Co<sub>2</sub>P (dicobalt phosphide) in #174; r2SCAN meta-GGA; cell volume per atom: 10.6 Å3/atom [measured: Co2P (Pnma): volume = 10.92 Å³/atom (diffraction)]
BaIr2 in Fd-3m; r2SCAN meta-GGA; cell volume per atom: 20.4 Å3/atom
Bi<sub>12</sub>O<sub>17</sub>(CO<sub>3</sub>) in #146, (02-21) face; r2SCAN meta-GGA; γ<sub>surf</sub>: 0.56 J/m^2
γ-platinum dibismuthide; r2SCAN+D4; cell volume per atom: 26.2 Å3/atom [measured: PtBi2 (Pa-3): volume = 25.08 Å³/atom (diffraction)]